CdNa₂H₄ [P2₁/m, monoclinic] by DFT (r2SCAN) → volume 14.9 Å³ per atom
LuHfHO3 [P-1] by DFT (r2SCAN) → volume 12.1 Å³ per atom
Co₂CsO₄ [I4̄, tetragonal] by r2SCAN+U → volume 19.5 Å³ per atom
U₂TlO₆ [Fm3̄m, cubic] by DFT (r2SCAN) → volume 17.0 Å³ per atom
NiBi2 [Pnma] by r2SCAN+rVV10 → volume 23.4 Å³ per atom
Rh₂LaB [Cmcm, orthorhombic] by DFT (r2SCAN) → volume 16.4 Å³ per atom
PtCuF₆ [I4/m, tetragonal] by DFT (r2SCAN) → volume 14.0 Å³ per atom [experiment: PtCuF6 (P-1): volume 12.28 Å³/atom (diffraction)]
SiC₂F₅ [P1̄, triclinic] by r2SCAN+rVV10 → volume 13.6 Å³ per atom
CoTcB₂ [Pnma, orthorhombic] by DFT (r2SCAN) → volume 8.9 Å³ per atom
NaAlGeSe4 [I-4] by r2SCAN+rVV10 → volume 26.4 Å³ per atom
Mn₃GeN [Cmcm, orthorhombic] by DFT (PBE) → volume 11.3 Å³ per atom
LiPdVO4 [Imma] by DFT (r2SCAN) → volume 12.7 Å³ per atom
CuCsSe [P6₃/mmc, hexagonal] by optB86b-vdW → volume 28.1 Å³ per atom
PdBiTe [P2₁3, cubic] by DFT (PBE) → volume 25.8 Å³ per atom
Cu2TiCl6 [P-3] by DFT (r2SCAN) → volume 22.7 Å³ per atom
LaTe₂ [Pnma, orthorhombic] by DFT (PBE) → volume 32.5 Å³ per atom [experiment: LaTe2 (P4/nmm): volume 31.74 Å³/atom (diffraction)]
Fe₃U₂Si₅ [Ibam, orthorhombic] by DFT (r2SCAN) → volume 15.0 Å³ per atom
CsLuBiF7 [Cmcm] by hybrid DFT (HSE06) → volume 18.5 Å³ per atom
SnAg₂Te₂ [P2/c, monoclinic] by r2SCAN+rVV10 → volume 27.2 Å³ per atom
AgClF [Cmmm, orthorhombic] by DFT (r2SCAN) → volume 19.2 Å³ per atom
CdLu₂O₄ [Fd3̄m, cubic] by DFT (r2SCAN) → volume 14.6 Å³ per atom
Pd₂FeNaO₆ [P2₁/m, monoclinic] by r2SCAN+U → volume 13.2 Å³ per atom
IrNa₂C₂ [P3̄m1, trigonal] by DFT (r2SCAN) → volume 19.0 Å³ per atom
UCm₂O₅ [R3̄m, rhombohedral] by DFT (r2SCAN) → volume 14.5 Å³ per atom
Co₃NiMgO₈ [R3m, rhombohedral] by r2SCAN+U → volume 10.2 Å³ per atom
LaBr₂F [P6₃/mmc, hexagonal] by DFT (r2SCAN) → volume 28.2 Å³ per atom
TiZnCs₂Te₄ [I4̄2m, tetragonal] by DFT (PBE) → volume 38.7 Å³ per atom
Mg2HfSe4 [Cmmm] by DFT (r2SCAN) → volume 23.4 Å³ per atom
FeMn₂AgSe₄ [P4̄2m, tetragonal] by DFT (r2SCAN) → volume 24.7 Å³ per atom
ReCrSr₂O₆ double perovskite [I4/m, tetragonal] by r2SCAN+U → volume 11.9 Å³ per atom
Zr₂MgSi₂ [P4/mbm, tetragonal] by DFT (r2SCAN) → volume 18.2 Å³ per atom
CrAlLi₂S₄ [P2/c, monoclinic] by DFT (PBE) → volume 15.9 Å³ per atom